Simulation summary

Compound, Symmetry, Case, experiment, Functional, Remark, Formation energy per atom [eV per atom]
KLiTaNbO6, R3, -, -, SevenNet-l3i5+D3(BJ) (machine-learned potential), -, -2.57
AuBiTe2, P3m1, -, -, PET-OMat-S (machine-learned potential), -, -0.01
InGa2PAs2, P3m1, -, -, GGA-PBEsol, -, -0.26
Al5GaN6, P3m1, -, -, LDA, -, -1.53
CdZnGeO4, Imma, -, -, GGA-PBEsol, -, -1.42
MoSeTe, Imm2, "Imm2 ordering, 65% unlike pairs", -, PBE+D2, doubtful: it includes the strain energy of another functional's geometry, -0.44
Ti3Cu2Al2, I4mm, -, -, r²SCAN, -, -0.28
Hf3S4Se2, P-3m1, -, -, SevenNet-0+D3(BJ) (machine-learned potential), -, -1.58
KNaMn2F6, P2_1/m, -, -, PBE+U, -, -3.00
MgCdZn4O6, R3, -, -, WC, -, -1.74
rocksalt MgTe, -, P3121 starting geometry, "MgTe (P63mc): formation enthalpy = -208 kJ/mol (powder, tabulated experimental enthalpy)", PBE+D3(BJ), -, -0.84
Pb3ZrTi2O9, P4mm, -, -, LDA, doubtful: it includes the strain energy of another functional's geometry, -2.66